Simulation summary

Al6 As3 P1 Sb2 [P3m1, no. 156], +1.6% biaxial strain parallel to (10-10), zero out-of-plane strain
functional: HSE06@PBE
theoretical minimum direct band gap: 0.827 eV

Al2 As1 P1 [R3m, no. 160], +1% biaxial strain parallel to (0001)
functional: DFT-PBE
theoretical minimum direct band gap: 2.081 eV

BN (boron nitride) [P-6m2, no. 187]
functional: GW (G0W0@PBE)
theoretical minimum direct band gap: 6.181 eV
experimental value: BN (hexagonal layered, P63/mmc): smallest direct gap = 6.36 eV (film, 300 K, photocurrent excitation spectroscopy)

Ag2 Pb1 Se4 Sn1 [I-4, no. 82], shear strain of +1.12% between the [110] and [001] directions
functional: HSE06@PBE
theoretical minimum direct band gap: 1.687 eV

C2 Si1 Zr1 [P3m1, no. 156], constrained to the TiSiC2 lattice
functional: DFT-PBE
theoretical minimum direct band gap: 0.907 eV

wurtzite aluminum antimonide [P63mc, no. 186], +0.8% biaxial strain parallel to (0001)
functional: DFT-PBE
theoretical minimum direct band gap: 0.845 eV
experimental value: unstrained AlSb (F-43m): smallest direct gap = 2.22 eV (300 K, optical)

Au1 Rb1 Se1 [Cmcm, no. 63], +3% biaxial strain parallel to (001)
functional: DFT-r2SCAN
theoretical minimum direct band gap: 2.353 eV

Cl1 K1 O3 [R3m, no. 160], constrained to the KO3Br lattice
functional: DFT-r2SCAN
theoretical minimum direct band gap: 5.765 eV
experimental value: unstrained Cl1 K1 O3 (P21/m): band gap = 8.0 eV (reflection and photoemission yield spectra)